First-principles data

Task: estimate the hybrid DFT (HSE06) result for monoclinic Y4CoSe3 (P2/c, No. 13).
Answer: calculated E_gap 0.44 eV

Q: What does GW (G0W0 from r2SCAN) give for orthorhombic Cr2TiO5 (Cmcm, No. 63)?
A: The calculated E_gap is 2.52 eV.

Q: What does hybrid DFT (HSE06) give for orthorhombic Cd2BeO3 (Cmc2_1, No. 36)?
A: The calculated E_gap is 2.15 eV.

Task: estimate the hybrid DFT (HSE06) result for tetragonal Rb2Cu2TiS4 (P4_2/mcm, No. 132).
Answer: calculated E_gap 2.64 eV
Experiment gives Rb2Cu2TiS4 (P42/mcm) a band gap of 2.19 eV (optical absorption).

Q: What does hybrid DFT (HSE06) give for monoclinic BiScIn2S6 (P2_1/m, No. 11)?
A: The calculated E_gap is 2.48 eV.

Q: What does hybrid DFT (HSE06) give for triclinic Mn3OF5 (P-1, No. 2)?
A: The calculated E_gap is 0.00 eV.

Q: What does DFT (r2SCAN) give for tetragonal Ca2Ag3AlSn4 (P-4m2, No. 115)?
A: The calculated E_gap is 0.00 eV.

Q: What does DFT (r2SCAN) give for orthorhombic BaAuSn (Imm2, No. 44)?
A: The calculated E_gap is 0.00 eV.

Q: What does hybrid DFT (HSE06) give for CuAlTeSe (I212121)?
A: The calculated E_gap is 1.83 eV.

Task: estimate the r2SCAN+rVV10 result for monoclinic C4H8O2S2 (P2_1/c, No. 14).
Answer: calculated E_gap 4.59 eV

Q: What does hybrid DFT (HSE06) give for rhombohedral Cs2LiAg3F12 (R-3, No. 148)?
A: The calculated E_gap is 3.62 eV.

Task: estimate the hybrid DFT (HSE06) result for trigonal BaZn2As2 (P-3m1, No. 164).
Answer: calculated E_gap 0.95 eV
When BaZn2As2 (tetragonal ThCr2Si2-type (beta), I4/mmm) is measured, the band gap is 0.23 eV (ceramic, four-probe dc conductivity).

Task: estimate the hybrid DFT (HSE06) result for RbNa(O2)2 (P-1).
Answer: calculated E_gap 2.19 eV

Q: What does hybrid DFT (HSE06) give for orthorhombic Ba5H(BO3)3 (C222_1, No. 20)?
A: The calculated E_gap is 5.11 eV.

Q: What does hybrid DFT (HSE06) give for NiPd2Te6 (C2/m)?
A: The calculated E_gap is 0.00 eV.

Q: What does hybrid DFT (HSE06) give for monoclinic Li4CrAsO6 (C2, No. 5)?
A: The calculated E_gap is 4.87 eV.

Q: What does DFT (r2SCAN) give for cubic MnFeRhSi (F-43m, No. 216)?
A: The calculated E_gap is 0.00 eV.

Task: estimate the hybrid DFT (HSE06) result for monoclinic dimethylarsinic acid (C2H7AsO2).
Answer: calculated E_gap 6.53 eV

Task: estimate the hybrid DFT (HSE06) result for CuMg2Se3 (P63/mcm).
Answer: calculated E_gap 0.00 eV

Q: What does hybrid DFT (HSE06) give for monoclinic CrTa2Te2Se4 (Pc, No. 7)?
A: The calculated E_gap is 0.00 eV.

Task: estimate the hybrid DFT (HSE06) result for monoclinic PbVWO6 (C2, No. 5).
Answer: calculated E_gap 2.34 eV

Q: What does hybrid DFT (HSE06) give for monoclinic C4H4BrN2O3Rb (P2_1/c, No. 14)?
A: The calculated E_gap is 4.41 eV.

Task: estimate the DFT (r2SCAN) result for tetragonal Ba3Ir4Ge16 (I4/mmm, No. 139).
Answer: calculated E_gap 0.00 eV
Experiment gives it a band gap of 0 eV (a metal, no gap).

Task: estimate the hybrid DFT (HSE06) result for monoclinic CsAgPS3 (C2/m, No. 12).
Answer: calculated E_gap 2.93 eV